Computed values

r2SCAN+rVV10 gives the (100) PtTiSi surface [F-43m, no. 216] a specific surface energy of 2.57 J/m2.
r2SCAN gives Be2PH [I-42d] a magnetic moment per atom of 0.00 Bohr magnetons per atom.
r2SCAN+rVV10 gives RhPrO3 [Pnma, no. 62] (temperature: 300) a c-axis lattice thermal conductivity at 300 K from the Boltzmann transport equation with r2SCAN of 7.82 W/m-K.
HSE06 predicts that ordered Ga0.75Al0.25N [I-42m, no. 121] has a magnetic moment per atom of 0.00 Bohr magnetons per atom.
r2SCAN gives Ti4Ge2N7 [P-3m1, no. 164] a mass per unit volume of 5.27 g/cm^3, an energy relative to the most stable decomposition products of 40 meV/atom, an E_coh per atom of 5.86 eV atom⁻¹ and a D(EF) of 0.25 per eV per atom.
G0W0 with spin-orbit coupling gives anatase HfO2 a calculated band gap of 6.89 eV. Experiment gives HfO2 (P21/c) a band gap of 5.9 eV.
r2SCAN gives NiSmGe3 [Cmmm, no. 65] an unscreened plasma frequency ωp from the r²SCAN functional of 4.04 eV, a ρ(300 K) for 8 nm × 8 nm wire from r2SCAN of 37.7 μΩ·cm, a phonon-limited resistivity at 77 K from the Ziman formula (r2SCAN) of 5.36 μΩ·cm, a Drude relaxation time at 300 K (r2SCAN) of 10.1 fs, a temperature coefficient of the phonon-limited resistivity at 300 K in r2SCAN of 0.353 % per K and a ratio of the largest to the smallest principal resistivity calculated with r2SCAN of 4.15.
a photodiode's simulation (drift-diffusion, with HSE06's gap and AMSET on r2SCAN's bands) predicts that Al8Bi8SrBa15O48 [F-43m, no. 216] (wavelength: 580, thickness: 500, diameter: 5, bias: 0, gap: HSE06, bands: semilocal) has a photodiode 3 dB bandwidth of 27.32 GHz, a quantum efficiency at a wavelength of 580 nm of 97 %, a η × f_3dB of 26.59 GHz and a saturation photocurrent density of 2340.8 A/cm².
r2SCAN predicts that MgGaF3 [R3m] has an average volume per atom of 12.8 A^3/atom.
r2SCAN predicts that L10 GaMn [P4/mmm, no. 123] has a magnetic moment per atom of 0.00 Bohr magnetons per atom.
HSE06 gives Al2Sr3Si3O12 [Ia-3d, no. 230] a calculated band gap of 6.41 eV.
a thermal average over PBEsol's bands (fitted to HSE06's, with spin-orbit coupling) gives ordered Mg0.75Cd0.25Te [P-43m, no. 215] a m*h,cond (HSE06 bands) of 0.827 m0.